Simulation summary

PET-OMat-S (machine-learned potential) run on NbNi2Al3 in P4/mmm (remark: without LO-TO splitting) finished: top zone-centre optical mode = 346 1/cm
DFT (r2SCAN) run on K2Li2SeTe in No. 99, -2.4% [110] uniaxial strain finished: V/N = 26.8 Å^3/atom
PET-OMAD-S (machine-learned potential) run on Ti3MoSi2 in Cmmm finished: bulk modulus B = 156 GPa
DFT (r2SCAN) run on BaZn2PtAu in I4mm finished: ρab (phonon-limited, 300 K) = 20.31 μΩ cm, e-ph resistivity at room temperature (I ∥ c) = 24.58 μΩ cm, dimensionless electron–phonon coupling λel-ph = 0.480, electronic mean free path ℓ at room temperature = 7.161 nm
DFT (PBEsol) run on InAl3P2Sb2 in Amm2 (remark: doubtful: the gap is so narrow that the bands may be inverted) finished: effective mass of electrons = 0.12 mₑ
DFT (r2SCAN) run on TiIrBi in F-43m finished: formation enthalpy = -0.58 eV/atom
DFT (LDA) run on Sc2SeTe in No. 166 finished: formation enthalpy = -1.54 eV/atom
DFT (r2SCAN) run on YAlO3 in No. 11 finished: V/N = 13.4 Å^3/atom [measured: YAlO3 (P63/mmc): volume = 12.34 Å³/atom (diffraction)]
DD-r2SCANH run on CuNbO3 in C2/m finished: calculated smallest valence-to-conduction band gap at the same k-point = 2.520 eV [measured: smallest direct gap = 2.09 eV (powder, diffuse reflectance)]
DFT (PBEsol) run on NbRuNiAl in I-4m2, at 2 GPa finished: lowest zone-centre optic mode frequency (negative when imaginary) = 158.7 1/cm
DFT (r2SCAN) run on Ba3Sc3Ge2SbO14 in No. 150 finished: effective mass of electrons = 0.66 mₑ
BEEF-vdW run on TaRu2Si in No. 123 finished: V/N = 14.3 Å^3/atom
DFT (r2SCAN) run on Ta2CrRu in No. 225 finished: near-Fermi-level density of states (DOS, window half-width ≈ 0.2 eV) = 0.252 states/eV per atom, avg. Fermi velocity vF = 4.869 10⁵ m/s
DFT (PBEsol) run on AgLiMgO2 in C2/m finished: formation enthalpy = -1.47 eV/atom
hybrid DFT (HSE06) run on LiC2N2Br in No. 12 (remark: doubtful) finished: hole eff. mass (directional harmonic avg.) = 2.402 mₑ
vdW-DF-C09 run on RbHgAuS2 in No. 67 (remark: doubtful: it relaxed to a cell whose proportions differ from the given one's by over 8%) finished: hole eff. mass (directional harmonic avg.) = 0.548 mₑ
DFT (r2SCAN) run on SrIr2O6 in No. 162 finished: formation enthalpy = -1.39 eV/atom
HISS run on CaAg3Ga2 in No. 65, (001)-plane biaxial strain: -1% finished: calculated Eg = 0.00 eV
DFT (r2SCAN) run on Sc3Zr in No. 221 finished: unit-cell edge length a = 4.590 Å, calculated density = 3.883 g/cc, mean nearest-neighbour (NN) spacing = 3.245 Å
PET-OMat-S (machine-learned potential) run on CsCd4P3 in No. 123 finished: C44 = 7.12 GPa, νH = 0.272, longitudinal sound velocity vl (polycrystalline) = 2.985 km s⁻¹, polycrystalline shear wave velocity = 1.671 km s⁻¹, Debye temperature from elastic constants = 184.5 K
PET-OMAD-S (machine-learned potential) run on Al4P3Sb in Amm2, -3.6% uniaxial strain along [100] finished: mean κ_lat (T = 300 K) = 25.43 W m-1 K-1, orientation-averaged phonon thermal conductivity at room temperature for isotopically pure material = 25.69 W m-1 K-1
DFT (r2SCAN) run on LuMnNO in No. 123 (remark: not the ground state) finished: calculated Eg = 0.00 eV
r2SCAN+D3(BJ) run on Ca2Cu2BiAs in P-6m2 finished: near-Fermi-level density of states (DOS, window half-width ≈ 0.2 eV) = 0.117 states/eV per atom
SCAN run on Cu2HgIn2Se3S2 in No. 8 (remark: doubtful: the gap is so narrow that the bands may be crossed or inverted) finished: calculated Eg = 0.04 eV
DFT (r2SCAN) run on Ti4Zn in I4/mmm (remark: without LO-TO splitting) finished: top zone-centre optical mode = 250 1/cm
hybrid DFT (HSE06) run on HgSc4As4Se in No. 160 finished: calculated smallest valence-to-conduction band gap at the same k-point = 2.202 eV
hybrid DFT (HSE06) run on Cd3Zn2Al in No. 65 finished: formation enthalpy = 0.11 eV/atom
SevenNet-0 (machine-learned potential) run on YIn2AlN4 in No. 65 finished: lowest zone-centre optic mode frequency (negative when imaginary) = -71.80 1/cm
SCAN run on AlLaSn in No. 139 (remark: doubtful: it includes the strain energy of another functional's geometry) finished: formation enthalpy = -0.63 eV/atom
DFT (PBEsol) run on InAl5AsSb5 in No. 156, (11-20)-plane biaxial strain: +1.5% finished: V/N = 29.6 Å^3/atom
DFT (r2SCAN) run on CsRb2Mg3H9 in R3m finished: formation enthalpy = -0.33 eV/atom
hybrid DFT (HSE06) run on SnTiGe2Te2 in No. 99, +1.2% [001] uniaxial strain finished: V/N = 22.4 Å^3/atom